Simulation summary

Q: What does GGA-PBE give for Sn_Si in Ge1 Si1 W1 (Cmcm) (1 in 12)?
A: The lattice parameter a is 4.677 Å, the length of lattice vector b is 8.139 Å, the lattice parameter c is 4.672 Å, the average distance from the dopant site to its 10 nearest neighbors is 2.778 Å and the per-atom volume change ΔV/V_0 is 1.812 %.

Task: estimate the r²SCAN+D3(BJ) result for Bi_Se (site 1 of 3) in Ga2 In2 Se3 Te1 (R3m) (1 in 12).
Answer: lattice parameter a 3.982 Å, lattice parameter c 50.22 Å, average distance from the dopant site to its 3 nearest neighbors 2.673 Å and per-atom volume change ΔV/V_0 1.363 %

Task: estimate the LDA result for Pb3 S2 Se1 (P-3m1).
Answer: lattice parameter a 4.181 Å and lattice parameter c 10.27 Å

Task: estimate the r²SCAN result for Rb-site K in RbCdScN2 (#25) (substitution level 1/6).
Answer: lattice parameter a 4.011 Å, length of lattice vector b 4.012 Å, lattice parameter c 6.598 Å, average distance from the dopant site to its 6 nearest neighbors 3.119 Å and per-atom volume change ΔV/V_0 -0.735 %

Experimentally, Cd1 Mo1 O6 Te1 (P-421m) has a = 5.286, c = 9.066 Å (293 K, diffraction) and a density of 5.682 g/cm³ (tetragonal, X-ray density).
Q: What does rev-vdW-DF2 give for Cd1 Mo1 O6 Te1 (P-42_1m)?
A: The lattice parameter a is 5.301 Å, the lattice parameter c is 9.058 Å, the mass per unit volume is 5.637 g/cc, the nearest-neighbor distance averaged over all atoms is 1.880 Å and the avg. interlayer spacing is 9.058 Å.

Task: estimate the GGA-PBEsol result for W_Zr in Ag1 Cu4 Zr1 (F-43m) (1 in 4).
Answer: lattice parameter a 6.864 Å, average distance from the dopant site to its 16 nearest neighbors 2.842 Å and per-atom volume change ΔV/V_0 -1.737 %

Q: What does GGA-PBE give for C_N in As1 Ga1 In1 N1 (R3m) (25% C)?
A: The lattice parameter a is 3.648 Å, the lattice parameter c is 20.24 Å, the average distance from the dopant site to its 4 nearest neighbors is 2.138 Å and the per-atom volume change ΔV/V_0 is -1.732 %.

Task: estimate the GGA-PBE result for Ni_Pd in ThCr2Si2-type LaPd2As2 (1 in 10).
Answer: lattice parameter a 4.337 Å, lattice parameter c 10.46 Å, average distance from the dopant site to its 4 nearest neighbors 2.416 Å and per-atom volume change ΔV/V_0 -1.149 %